Crystal  Space group  System  Method  Volume [Å³/atom]  lab value
h-BN  -  -  DFT-LDA  8.7  volume 9.04 Å³/atom (diffraction)
Ga7InSe4S4  #8  uniaxial [010] strain of +2%  PBE+D3  24.7  -